Ca2Ti7O16 [R-3]; r²SCAN; energy separation between the two highest valence bands 0.06 eV
monoclinic Cs₃Bi₂ [C2/c]; r2SCAN+rVV10; volume per atom 51 Å3/atom; vs measured: volume = 50.91 Å³/atom (293 K, diffraction)
monoclinic MnInSn₂S₅ [P2₁]; r2SCAN+rVV10; hole effective mass at 17 degrees from the direction perpendicular to the ab plane 0.51 mₑ; hole eff. mass (b direction) 0.52 mₑ; hole eff. mass (17° from a) 3.2 mₑ
rhombohedral Rb₄CdBr₆ [R3̄c]; r2SCAN+rVV10; average Rb Bader charge 0.85 e; average Cd Bader charge 1.07 e; average Br Bader charge -0.74 e